DFT results

trigonal Bi2O6Sr (space group No. 162), +3% biaxial strain in the (10-10) plane by r2SCAN+SOC => volume 16.6 Å³ per atom; vs experiment: unstrained Bi2O6Sr (P-31m): volume 15.77 Å³/atom (diffraction)
trigonal Mn2NiPt9 (space group No. 164), +2.4% biaxial strain in the (0001) plane, other dimensions held by PET-OMat-S (machine-learned potential) => energy relative to the unstrained cell 22.88 meV/atom, mean in-plane stress, positive in tension 9.769 GPa
tetragonal Au4SeTe (space group No. 99) by rVV10 => formation energy 0.04 eV per atom
orthorhombic InLuOS (space group No. 67) by r²SCAN => formation energy -2.00 eV per atom